First-principles data

| crystal | symmetry | case | functional | result | observed |
|---|---|---|---|---|---|
| Al5Mn2Sc | I4/mmm | NM calculation | r²SCAN | shear elastic modulus 61.3 GPa; elastic modulus 156 GPa | - |
| ZnHgMg2Se4 | I-42m | - | r²SCAN | magnetic moment per atom 0.00 Bohr magnetons per atom | - |
| InBiSe3 | R3m | - | HSE | calculated electronic band gap 1.09 eV | InBiSe3 (alloy, R-3m): band gap = 0.85 eV (film, optical) |
| DyPt2Ge2 | I4/mmm | (103) surface | r²SCAN | WF 4.29 eV | - |